## CoCl2, sheet
DFT-HSE06 results
theoretical band gap: 3.56 eV

## CoPd [#187], m/n superlattice, m = 1, n = 1
DFT-PBEsol results
density: 10.77 g/cm³
mean distance to the nearest neighbour: 2.593 Å
lattice constant a: 2.652 Å
lattice constant c: 4.186 Å
mean distance from Co to its 12 nearest neighbours: 2.623 Å
mean distance from Pd to its 12 nearest neighbours: 2.623 Å

## BiSbSe3, sheet, two layers, turned 180°, Se over Se
PBE+D3(BJ) results
remark: doubtful
ionization energy: 5.42 eV

## cadmium dichloride (CdCl$_2$), sheet, parallel bilayer, Cl-on-Cl stacking
DFT-r2SCAN results
electron affinity: 3.84 eV

## tantalum disulphide (TaS$_2$), sheet, two stacked monolayers, same orientation, sulfur above deeper-lying sulfur
r2SCAN+rVV10 results
work function: 5.16 eV

## CdMnS$_2$ [#156]
SevenNet-0 (machine-learned potential) results
formation energy: -0.59 eV/atom

## SrGaSi [#51], m/n superlattice, m = 1, n = 1
DFT-PBE results
density of states within about 0.4 eV of the Fermi level: 0.441 states/eV per atom

## Bi$_2$Se$_2$Te, sheet
DFT (LDA) results
remark: doubtful: it includes the strain energy of another functional's geometry
formation energy: -0.22 eV/atom

## CsVBr$_3$ [#194]
DFT-r2SCAN results
remark: not the ground state
net magnetic moment: 0.60 μB/atom

## Ga2SeS, sheet, two layers, turned 180°, Se over S
DFT (LDA) results
remark: doubtful
ionization energy: 6.07 eV

## AgPb [#123], m/n superlattice, m = 1, n = 1
DFT-PBE results
theoretical band gap: 0.00 eV

## SnBiSbTe$_4$, sheet
WC results
ionization energy: 5.06 eV

## LaLuTa$_2$O$_8$ [#2], m/n superlattice, m = 2, n = 2
DFT-PBE results
density: 8.553 g/cm³
mean distance to the nearest neighbour: 1.978 Å
lattice constant a: 6.639 Å
lattice constant b: 6.641 Å
lattice constant c: 7.829 Å
mean distance from Lu to its 8 nearest neighbours: 2.355 Å

## NbW$_2$CrAsP [#99], m/n superlattice, m = 1, n = 1
DFT-r2SCAN results
theoretical band gap: 0.00 eV

## MgCdO$_2$ [#115]
SevenNet-0 (machine-learned potential) results
bulk modulus: 102 GPa

## WSTe, sheet, 180°-twisted bilayer with S in the hollow position
DFT (LDA) results
binding energy of the two layers: 0.165 J/m²

## chalcopyrite silver gallium diselenide
PET-MAD-S 1.6 (machine-learned potential) results
volume: 24.9 Å³/atom
measured: volume 24.42 Å³/atom (diffraction)

## La$_4$BiSbO$_4$ [#129], m/n superlattice, m = 2, n = 2
DFT-r2SCAN results
volume: 23.3 Å³/atom

## In$_2$AlGaAs$_4$ [#6], m/n superlattice, m = 1, n = 1
DFT-PBEsol results
volume: 25.3 Å³/atom

## LiCuClBr [Pm], 1 + 1 superlattice
PET-OMat-S (machine-learned potential) results
formation energy: -1.13 eV/atom

## germanium carbide (GeC), sheet, parallel bilayer, C-on-C stacking
GFN1-xTB (tight binding) results
binding energy of the two layers: 0.147 J/m²

## gallium monoarsenide (GaAs) [#166]
PBE+D3 results
volume: 23.8 Å³/atom
measured: GaAs (F-43m): volume 22.59 Å³/atom (diffraction)

## Ta$_2$NbCrP$_4$ [#31], m/n superlattice, m = 2, n = 2
DFT-PBE results
mean distance from Cr to its 6 nearest neighbours: 2.434 Å

## Pb$_4$C$_2$SiGe [#6], m/n superlattice, m = 1, n = 1
DFT-PBEsol results
volume: 24.2 Å³/atom